Simulation summary

formula, space group, case, method, remark, result, measured
ordered GaSe0.25S0.75, P-6m2, "Al_Ga (site 3 of 4), substitution level 1/32", rVV10, -, substitution energy E_sub -0.6 eV, -
orthorhombic SiS2, Ibam, "Ge_Si, substitution level 1/16", DSH, -, calculated width of the largest electronic gap close to E_F 4.715 eV; calculated electronic gap between occupied and empty levels 4.715 eV, -
PtPdIn, C2/m, "neutral v_Pt (next to 4 In, 6 Pd and 2 Pt), 36-atom supercell, referenced to the pure elements", vdW-DF, doubtful: it includes the strain energy of another functional's geometry, ΔE_f 0.3 eV, -
Cd2Hg2STe3, Cm, -, r2SCAN meta-GGA, -, formation enthalpy -0.4 eV atom⁻¹, -
Hf4C2SiGe, P-6m2, "neutral v_Hf (site 2 of 2), supercell size: 32 atoms", HSE12, -, density of states within about 0.4 eV of the Fermi energy 0.222 states/eV per atom, -
CsMgI3, P6_3/mmc, "Br_I, substitution level 1/18", r2SCAN meta-GGA, -, substitution energy E_sub -0.6 eV, -
NaAuGe, Imm2, "Zn_Au, substitution level 1/8", r2SCAN meta-GGA, -, substitution energy E_sub 0.4 eV, -
Mo2CrWMn2Al2, P-4m2, -, r2SCAN meta-GGA, doubtful, density of states within about 0.4 eV of the Fermi energy 0.630 states/eV per atom; electron spin polarization in an energy window around E_F 24.64 %; highest spin moment of any atom 3.506 μ_B; mixing energy relative to MoCrMnAl and MoWMnAl in the F-43m structure 4.663 meV per atom, -
SnSi11, Pm, "As_Si (site 6 of 11), substitution level 1/22", PET-MAD-S 1.6 (machine-learned potential), -, substitution energy E_sub 0.1 eV, -
CaScCuSe3, P2_1/m, "(001) slab, thickness t = 16.9 Å", r2SCAN meta-GGA, -, CBM depth below vacuum 4.4 eV, -
Pd2AuGa2, P4/mbm, "(100) slab, thickness t = 7.1 Å", DFT (PBEsol), doubtful, density of states within about 0.2 eV of the Fermi energy 0.487 states/eV per atom, -
6H-SiC, P63mc, "Mo substituting for Si (site 1 of 3), 16.7% Mo", r2SCAN meta-GGA, -, length of lattice vector a 3.089 Å; cell length c 15.62 Å; average distance from the impurity site to the 4 nearest atoms 2.037 Å; ΔV_atom/V_atom 4.086 %, -
zincblende InN, -, -, HISS, -, calculated width of the largest electronic gap close to E_F 1.312 eV; calculated electronic gap between occupied and empty levels 1.312 eV, "band gap 0.61 eV (zincblende, direct)"
Co3Ga, I4/mmm, "(100) surface, 5.4 Å film", r2SCAN meta-GGA, -, surface energy per unit area 1.9 J m-2, -
VPd3, Pm-3m, -, DFT-LDA, -, density of states within about 0.4 eV of the Fermi energy 1.047 states/eV per atom; electron spin polarization in an energy window around E_F 73.20 %; highest spin moment of any atom 1.383 μ_B, -
BaRuSbO6, P312, -, PBEsol+DMFT, -, largest long-lived d-shell local moment in the paramagnetic state 2.415 μ_B; largest instantaneous d-shell moment m_inst 2.723 μ_B, -
Mg2Zn3S4Se, Imm2, "neutral v_S (site 4 of 4), supercell size: 30 atoms", r2SCAN meta-GGA, -, average outward displacement of the defect's nearest neighbors -0.148 Å; maximum atomic displacement in the host lattice 0.750 Å, -
Sc4H11F, Cm, -, DFT (PBEsol), -, density of states within about 0.4 eV of the Fermi energy 0.049 states/eV per atom, -
Y2ScRh3, -, "film, in (010) orientation,, ≈14-Å-thick layer, film plane {110} in the underlying cubic frame, outermost Rh exchanged for Pt", BEEF-vdW, -, vacuum work function 3.5 eV, -
TaO2F, Imma, "Ti_Ta, substitution level 1/8", PBEsol0, doubtful: the cell isn't fully relaxed, calculated electronic gap between occupied and empty levels 0.000 eV; total spin moment m_s of the cell 1 μ_B; highest spin moment of any atom 0.266 μ_B, -
CrCo5, Cm, -, MEAM (force field), without LO-TO splitting, highest Γ-point phonon frequency 260 cm⁻¹, -
Au6Ag5Sn, C2/m, "(010) slab, thickness t = 4.4 Å", HSE06 hybrid DFT, doubtful: it includes the strain energy of another functional's geometry, surface energy per unit area 0.9 J m-2, -
SrRuGa, P4/nmm, "(101) slab, thickness t = 3.8 Å", DFT (PBEsol), -, density of states within about 0.2 eV of the Fermi energy 0.608 states/eV per atom, -
scheelite-type ScVO4, -, -, r2SCAN meta-GGA, -, atomic volume 10 Å^3/atom, ScVO4 (I41/amd): volume 11.72 Å³/atom (diffraction)